Simulation summary

ZnCo3Si5 (space group P3m1); SevenNet-0 (machine-learned potential); cell volume per atom: 13 Å³ per atom
PtSnSe4 (space group Imma); PBE; cell volume per atom: 27 Å³ per atom
AlGa2In2As5 (space group R3m); PBEsol; cell volume per atom: 25 Å³ per atom
SnZn2SiO6 (space group R-3); PBEsol; cell volume per atom: 10 Å³ per atom
Mn2SeSO8 (space group Amm2); CHGNet 0.3.0 (machine-learned potential); cell volume per atom: 13 Å³ per atom
MgZnSSe (space group P3m1); PBE; cell volume per atom: 23 Å³ per atom
Bi2Sb2S3Se3 (space group P1); PBE+D3; cell volume per atom: 27 Å³ per atom
ZnCdSnO4 (space group Pmc21); r2SCAN; cell volume per atom: 12 Å³ per atom
rhombohedral perovskite potassium niobium oxide; SevenNet-l3i5 (machine-learned potential); cell volume per atom: 14 Å³ per atom; vs observed: KNbO3 (P4mm): volume = 12.98 Å³/atom (diffraction)
GeSiO4 (space group Cmmm); rigid-ion Morse (force field); cell volume per atom: 9 Å³ per atom
SnSb2Te4 (space group R-3m); LDA; cell volume per atom: 31 Å³ per atom; vs observed: volume = 31.94 Å³/atom (diffraction)
zinc-blende CdS (space group F-43m); PBE+D3; cell volume per atom: 25 Å³ per atom; vs observed: volume = 24.81 Å³/atom (diffraction)
zinc-blende InP (space group F-43m); PET-MAD-S 1.6+D3(BJ) (machine-learned potential); cell volume per atom: 25 Å³ per atom; vs observed: volume = 25.27 Å³/atom (diffraction)
WSSe (space group P-3m1); PET-OMat-S+D3(BJ) (machine-learned potential); cell volume per atom: 19 Å³ per atom
SnHfSr2O6 (space group I4/m); PBEsol; cell volume per atom: 13 Å³ per atom
BiScLi2S4 (space group C2/m); PET-OMat-S+D3(BJ) (machine-learned potential); cell volume per atom: 19 Å³ per atom
spinel TiCrCuS4 (space group Imma); MACE-MPA-0 (machine-learned potential); cell volume per atom: 18 Å³ per atom
WTa3Ge4Si4 (space group Cm); r2SCAN; cell volume per atom: 15 Å³ per atom
InGaBAl3P6 (space group Cm); GFN1-xTB (tight binding); cell volume per atom: 21 Å³ per atom
Pb4Pt (space group Ccce); optB88-vdW; cell volume per atom: 30 Å³ per atom; vs observed: Pb4Pt (P4/nbm): volume = 26.55 Å³/atom (diffraction)
PtSn3Se4S4 (space group C2/m); PET-OMat-S (machine-learned potential); cell volume per atom: 25 Å³ per atom
NiCu (space group C2/m); PBEsol; cell volume per atom: 11 Å³ per atom
InNbN2 (space group P4/mmm); PET-OMAD-S (machine-learned potential); cell volume per atom: 12 Å³ per atom
KNa2Cl3 (space group Immm); PET-OMat-S (machine-learned potential); cell volume per atom: 26 Å³ per atom